Simulation summary

## ZnSnF6 [R-3]
hybrid DFT (HSE06) results
calculated electronic band gap: 6.36 eV

## lead hafnium oxide PbHfO3 [R3c]
hybrid DFT (HSE06) results
calculated electronic band gap: 4.08 eV
experimental value: PbHfO3 (perovskite, Pbam): band gap 3.4 eV (optical measurement)

## lead hafnium oxide Pb2HfO6 [Pbcn]
HSE06+D3 results
calculated electronic band gap: 2.48 eV

## MgSb2O6 [P42/mnm]
hybrid DFT (HSE06) results
calculated electronic band gap: 3.27 eV
experimental value: optical gap 4.3 eV (powder, optical)